DFT results

Task: estimate the GGA-PBEsol result for Sn substituting for Sb (Sn_{Sb}) in zinc-blende InSb [F-43m, cubic] (1 in 16) (remark: doubtful).
Answer: energy of substitution 0.54 eV

Q: What does LDA give for TiGe2O6 [C2]?
A: The average electron effective mass is 1.22 m_0.

Q: What does GGA-PBEsol give for Cd5S2SeTe2 [R3m, rhombohedral]?
A: The bulk modulus K is 49 GPa.

Q: What does PBEsol+U+D3 give for AgCu3O2 [Cmce]?
A: The calculated minimum direct energy gap is 0.563 eV.

Q: What does HSEsol give for the (111) surface of vacancy-ordered double perovskite Rb2PdCl6 [Fm-3m] (11.4 Å film)?
A: The VBM depth below vacuum is 7.73 eV.

Task: estimate the GGA-PBE result for a neutral C interstitial in Ge7C [C2/m] (32-atom cell).
Answer: average DOS within approximately ±0.4 eV of the Fermi level 0.178 states/eV per atom

Task: estimate the PET-OMAD-S+D3(BJ) (machine-learned potential) result for a sheet of 2H-CdI2 [P-3m1] (2 layers).
Answer: cleavage energy 0.37 J/m^2

Task: estimate the GGA-PBEsol result for a neutral Ga monovacancy (V_{Ga}) (site 4 of 6) in Ga6PAs2Sb3 [Pm, monoclinic] (24-atom cell, from the pure elements) (remark: doubtful).
Answer: energy of formation 2.81 eV

Task: estimate the r²SCAN result for SnGe2Si3N8 [Pm, monoclinic].
Answer: G_VRH 87.25 GPa and VRH-averaged elastic modulus E 224.3 GPa

Task: estimate the HSE result for a (100) slab of SnPbSeTe [P4/nmm, tetragonal] (8.8 Å film).
Answer: calculated minimum direct energy gap 1.168 eV

Task: estimate the HSE result for a (110) slab of cubic ZnSe (8.1 Å film).
Answer: VBM depth below vacuum 6.38 eV
When it is measured, the ionisation energy is 6.82 eV ((110) face).

Task: estimate the PET-OMat-S (machine-learned potential) result for Ba2SiGe3 [C2221, orthorhombic].
Answer: G_VRH 19.49 GPa, VRH-averaged elastic modulus E 50.09 GPa, maximum phonon frequency at Γ (simulation cell) 311.4 1/cm and excess enthalpy over a mechanical mixture of I41/amd BaGe2 and I41/amd BaSi2 1.967 meV/atom

Q: What does PET-OMAD-S (machine-learned potential) give for Te substituting for As (Te_{As}) in CuPt-ordered Ga2PAs (1 in 7)?
A: The energy of substitution is 0.30 eV.

Task: estimate the r²SCAN result for Ta2NbVO10 [Pm] (remark: doubtful: it includes the strain energy of another functional's geometry).
Answer: formation energy from the elements -2.83 eV atom⁻¹

Q: What does GGA-PBEsol give for the (10-10) surface of ZrN [P63/mmc] (5.5 Å film)?
A: The average DOS within approximately ±0.2 eV of the Fermi level is 0.467 states/eV per atom.

Q: What does MACE-MPA-0 (machine-learned potential) give for NbMo [P2/m, monoclinic]?
A: The G_VRH is 65.91 GPa, the VRH-averaged elastic modulus E is 181.6 GPa, the Poisson's ratio (Hill) is 0.377, the longitudinal sound velocity vl (polycrystalline) is 6.002 km s⁻¹, the transverse acoustic velocity vT in polycrystalline form is 2.664 km s⁻¹ and the elastic-constant Debye temperature TD is 348.9 K.
Measurements on Nb0.5Mo0.5 (alloy, bcc, Im-3m) find a Debye temperature of 380 K (calorimetric).

Task: estimate the r²SCAN result for a (11-20) slab of In3P2As [P3m1, trigonal] (6.3 Å film).
Answer: calculated minimum direct energy gap 1.150 eV

Task: estimate the GGA-PBE result for a (100) surface slab of Ti2Mo3 (about 13 Å thick ({211} on the underlying cubic axes), with Ta for the outermost Ti) (remark: doubtful).
Answer: average DOS within approximately ±0.2 eV of the Fermi level 0.850 states/eV per atom

Task: estimate the WC result for a (110) slab of BaSrO2 [P4/mmm, tetragonal] (8.2 Å film).
Answer: VBM depth below vacuum 2.47 eV

Q: What does PET-OMat-S (machine-learned potential) give for a (11-20) slab of Ca2SbBr [P-6m2, hexagonal] (7.9 Å film)?
A: The specific surface energy is 0.27 J/m^2.

Q: What does PET-MAD-S 1.6 (machine-learned potential) give for GeCSn14 [F-43m, cubic]?
A: The bulk modulus K is 44 GPa.

Task: estimate the GGA-PBE result for a (110) slab of Pd2GeSi [P4/mmm, tetragonal] (8.6 Å film).
Answer: specific surface energy 0.58 J/m^2

Q: What does GGA-PBE give for the (100) surface of TaNbAsP [Imm2] (6.7 Å film)?
A: The mean distance to the closest neighbouring atom is 2.494 Å, the film thickness (nucleus to nucleus) is 5.392 Å and the closest atom–atom distance is 2.384 Å.

Task: estimate the GGA-PBEsol result for the (010) surface of Al2Ga2P2AsSb [Cm] (4.0 Å film).
Answer: mean distance to the closest neighbouring atom 2.353 Å, film thickness (nucleus to nucleus) 3.117 Å and closest atom–atom distance 2.287 Å

Q: What does HSE06@PBE give for SnSiO4 [P21]?
A: The calculated bandgap energy is 4.28 eV.

Q: What does GGA-PBE give for 3R-AgInO2?
A: The calculated minimum direct energy gap is 0.906 eV.
Experiment gives AgInO2 (R-3m) a smallest direct gap of 3.0 eV (3-layer polytype, powder, diffuse reflectance).

Q: What does r²SCAN give for a (11-20) slab of CdGeO3 [R-3c, rhombohedral] (10.6 Å film) (remark: doubtful: the cells may differ in a second way, such as a distortion that only some of them made, so their differences needn't come from the stated change)?
A: The specific surface energy is 1.01 J/m^2.

Q: What does GGA-PBEsol give for a (001) slab of IrCoGeSi [P21, monoclinic] (4.7 Å film)?
A: The calculated bandgap energy is 0.00 eV.

Q: What does HSE03 give for the (001) surface of tetragonal scheelite BiVO4 [I41/a] (11.6 Å film)?
A: The electron affinity is 4.78 eV.

Task: estimate the LDA result for an atomically thin sheet of Ge2Sb4Se3Te5 [Cm, monoclinic] (1 layer) (remark: doubtful).
Answer: VBM depth below vacuum 5.86 eV

Q: What does GGA-PBEsol give for the (101) surface of KFe2As2 [I4/mmm] (3.6 Å film)?
A: The E_vac − EF is 4.34 eV.

Q: What does GLLB-SC give for the (010) surface of Ge2STe [Cm] (4.0 Å film)?
A: The calculated minimum direct energy gap is 2.213 eV.